First-principles data

HSE06 gives Ca5PdAg4(110) (#123) (5.1 Å film) (remark: doubtful) an E_vac − E_F of 2.62 eV.

LDA predicts that a Se substitutional on O (Se(O)) (site 4 of 4) in YScNb2O8 (#5) (1 in 16) has a calculated max. energy gap near E_F of 2.027 eV and a calculated electronic gap between occupied and empty levels of 2.027 eV.

r2SCAN gives Re3Ru(100) (#44) (4.1 Å film) a DOS near E_F (about ±0.2 eV) of 0.806 states/eV per atom.

HSE06 predicts that a neutral S-on-Re antisite (site 1 of 2) in Mo3Re2S7Te3 (No. 8) (30-atom supercell, referenced to the pure elements) (remark: doubtful: it includes the strain energy of another functional's geometry) has an E_form of 3.13 eV.

LC-ωPBE predicts that Ag2CdGeS4 (#31) has a calculated max. energy gap near E_F of 6.691 eV and a calculated electronic gap between occupied and empty levels of 6.691 eV. When Ag2CdGeS4 (Pna21) is measured, the band gap is 2.32 eV (UV/vis/NIR diffuse reflectance).

PET-MAD-S 1.6 (machine-learned potential) gives Ag substituting for Mg (site 3 of 3) in Ba2Mg4Sn3Ge (C222) (1 in 12) a substitutional energy of 0.32 eV.

SevenNet-0+D3(BJ) (machine-learned potential) gives Zn substituting for Al (next to 1 As, 1 Ga and 2 P) in Ga5Al3P5As3 (P1) (1 in 6) a substitutional energy of 0.28 eV.

r2SCAN gives a Sn substitutional on Sb (Sn(Sb)) in half-Heusler MgPdSb (#216) (12.5% Sn) a lattice parameter along the a axis of 6.295 Å, a mean dopant-site bond length (CN = 4) of 2.731 Å and a ΔV/V (per-atom volumes) of 0.001 %.

PBEsol gives SrPdP (#194) a second-order elastic constant C33 of 106.0 GPa, a second-order elastic constant C44 of 33.33 GPa, a Poisson's ratio (Voigt–Reuss–Hill average) of 0.316, a longitudinal sound velocity v_l (polycrystalline) of 4.716 km/s, an aggregate shear-wave velocity V_S of 2.446 km/s and an elastic Debye temperature θ_D of 293.4 K.

r2SCAN gives Sr4CdCuP2As2 (#8) a DOS near E_F (about ±0.4 eV) of 0.364 states/eV per atom and a ΔH_mix relative to Sr2CuPAs (Cmc21) and Sr2CdPAs (Cmc21) of 10.84 meV per atom.

PBEsol gives B19 WIr a formation energy from the elements of -0.32 eV/atom.

HSE06 predicts that AlGeO3(10-10) (#162) (16.8 Å film) has a γ_surf of 1.36 J/m^2.

HSE06 predicts that Mg2Pd4In3(11-20) (#164) (4.5 Å film) has a calculated bandgap of 0.00 eV.

r²SCAN+SOC gives RuPtO4(010) (#14) (9.0 Å film) a DOS near E_F (about ±0.2 eV) of 0.622 states/eV per atom.

HISS gives a free-standing 2D crystal of SnBiSbTe4 (#10) (1 layer) a calculated minimum direct energy gap of 1.133 eV and a direction-averaged hole mass m_h (harmonic mean) of 0.185 m0.

BEEF-vdW predicts that Au2AgCuIn2 (#115) has a DOS near E_F (about ±0.4 eV) of 0.370 states/eV per atom.

EAM (force field) gives PdAuAg4(100) (#12) (17.0 Å film) a γ_surf of 1.07 J/m^2.

MACE-MPA-0 (machine-learned potential) predicts that Au substituting for Pt (8-fold site) in LaPt4Ga6 (P-6m2) (1 in 12) has a substitutional energy of 0.93 eV.

HSEsol gives Cs2AgAuCl2Br4(100) (#139) (3.8 Å film) a calculated minimum direct energy gap of 2.153 eV.

PBEsol gives HfZr3Pd4Cu4In4 (#215) a DOS near E_F (about ±0.4 eV) of 0.420 states/eV per atom and a ΔH_mix relative to ZrPdCuIn (F-43m) and HfPdCuIn (F-43m) of -0.496 meV per atom.

AM05 gives MgMoSe4 (#13) a mean atomic volume of 23.2 Å^3/atom.

r2SCAN predicts that a Cd substitutional on Al (Cd(Al)) in Pt2Al (#62) (1 in 8) has a DOS near E_F (about ±0.4 eV) of 0.362 states/eV per atom.

r²SCAN+D3(BJ) gives AlInBr6 (C2) a mean atomic volume of 29.2 Å^3/atom.

Stillinger-Weber (force field) gives ordered CdS0.5Se0.5 (#122) a bulk modulus of 57 GPa.